[r2SCAN shifted to the HSE06 gap] LiRhZrO4 (Imma): refractive index at 589 nm (along a) = 2.28, refractive index at 589 nm (along b) = 2.20, refractive index at 589 nm (along c) = 2.18
[r2SCAN shifted to the HSE06 gap] Tl3Al2(PO4)3 (Pnma): refractive index at 589 nm (along a) = 1.89, refractive index at 589 nm (along b) = 1.83, refractive index at 589 nm (along c) = 1.87
[r2SCAN+rVV10 shifted to the HSE06 gap] Ag2TeSe2S (Cc): refractive index at 589 nm (along b) = 3.99, refractive index at 589 nm (at 47° from c) = 4.25, refractive index at 589 nm (at 24° from a) = 4.99
[r2SCAN+rVV10 shifted to the HSE06 gap] FrAg3O2 (P-3m1): refractive index at 589 nm (across c) = 2.33, refractive index at 589 nm (along c) = 2.05
[r2SCAN shifted to the HSE06 gap] SrRuF6 (P-1): refractive index at 589 nm (at 38° from b) = 1.66, refractive index at 589 nm (at 19° from c) = 1.70, refractive index at 589 nm (at 54° from a) = 1.74
[r2SCAN+U shifted to the HSE06 gap] CoGa2TiO6 (R3): refractive index at 589 nm (across c) = 2.22, refractive index at 589 nm (along c) = 2.15
[r2SCAN shifted to the HSE06 gap] Ba2Cu3MgF14 (P-1): refractive index at 589 nm (at 25° from a) = 2.38, refractive index at 589 nm (at 45° from c) = 0.61, refractive index at 589 nm (at 44° from b) = 1.70
[r2SCAN+rVV10 shifted to the HSE06 gap] PbNpBr6 (R-3): refractive index at 589 nm (across c) = 2.19, refractive index at 589 nm (along c) = 2.20
[r2SCAN+rVV10 shifted to the HSE06 gap] Ag2Sn3Te4 (C2/m): refractive index at 589 nm (along b) = 4.68, refractive index at 589 nm (at 8° from a) = 4.74, refractive index at 589 nm (nearly perpendicular to the ab plane) = 4.99
[r2SCAN+U shifted to the HSE06 gap] ZnCr2SnO6 (R3): refractive index at 589 nm (across c) = 2.15, refractive index at 589 nm (along c) = 2.14
[r2SCAN shifted to the HSE06 gap] Cs2RbCaF5 (Immm): refractive index at 589 nm (along a) = 1.49, refractive index at 589 nm (along b) = 1.48, refractive index at 589 nm (along c) = 1.48
[r2SCAN+rVV10 shifted to the HSE06 gap] GaAlP2S8 (P222): refractive index at 589 nm (along a) = 2.18, refractive index at 589 nm (along b) = 2.22, refractive index at 589 nm (along c) = 2.08
[r2SCAN+rVV10 shifted to the HSE06 gap] ErTmAg2S4 (P2/m): refractive index at 589 nm (perpendicular to the ab plane) = 2.62, refractive index at 589 nm (along b) = 2.75, refractive index at 589 nm (along a) = 2.75
[r2SCAN+U shifted to the HSE06 gap] LiMnF4 (I41md): refractive index at 589 nm (across c) = 1.55, refractive index at 589 nm (along c) = 1.63
[r2SCAN shifted to the HSE06 gap] Li4ScOsO6 (C2): refractive index at 589 nm (perpendicular to the ab plane) = 2.09, refractive index at 589 nm (along a) = 2.17, refractive index at 589 nm (along b) = 2.18
[r2SCAN+rVV10 shifted to the HSE06 gap] YInTe2 (P2/m): refractive index at 589 nm (along b) = 3.56, refractive index at 589 nm (perpendicular to the ab plane) = 4.13, refractive index at 589 nm (along a) = 4.57
[r2SCAN shifted to the HSE06 gap] Cs3KZn2Sn2 (Pm): refractive index at 589 nm (at 28° from c) = 3.08, refractive index at 589 nm (along b) = 3.80, refractive index at 589 nm (at 48° from a) = 4.32
[r2SCAN shifted to the HSE06 gap] KNbTeO6 (Ima2): refractive index at 589 nm (along a) = 1.89, refractive index at 589 nm (along b) = 1.93, refractive index at 589 nm (along c) = 1.99
[r2SCAN shifted to the HSE06 gap] Na2GePoO6 (P-31c): refractive index at 589 nm (across c) = 2.09, refractive index at 589 nm (along c) = 1.88
[r2SCAN shifted to the HSE06 gap] BaBiPuO6 (P-31c): refractive index at 589 nm (across c) = 2.52, refractive index at 589 nm (along c) = 2.12
[r2SCAN+rVV10 shifted to the HSE06 gap] C15H10N4 (P-1): refractive index at 589 nm (at 21° from c) = 0.06, refractive index at 589 nm (at 15° from b) = 1.40, refractive index at 589 nm (at 23° from a) = 1.99
[r2SCAN+rVV10 shifted to the HSE06 gap] SbF3 (Ama2): refractive index at 589 nm (along a) = 1.77, refractive index at 589 nm (along b) = 1.70, refractive index at 589 nm (along c) = 1.72 [observed: refractive index 1.62 (at 589 nm, middle principal value), refractive index 1.629 (powder, at 589 nm, greatest principal value, grain immersion in white light)]
[r2SCAN shifted to the HSE06 gap] MgAs2 (I4122): refractive index at 589 nm (across c) = 3.69, refractive index at 589 nm (along c) = 3.62
[r2SCAN shifted to the HSE06 gap] MgScAlS4 (Imma): refractive index at 589 nm (along a) = 2.50, refractive index at 589 nm (along b) = 2.52, refractive index at 589 nm (along c) = 2.50